Calculated properties

fcc Re
functional: EAM (force field)
shear modulus (Hill average): 161.5 GPa
Young's modulus (Hill average): 423.2 GPa
elastic constant C11: 495.1 GPa
elastic constant C12: 310.6 GPa
elastic constant C44: 235.0 GPa
Poisson's ratio (Hill average): 0.310
lab value: Re (P63/mmc): shear modulus 180 GPa (polycrystal), Poisson's ratio 0.29 (single crystal, Hill average of measured single-crystal constants); Re (hcp, P63/mmc): Young's modulus 460 GPa (293 K, in tension)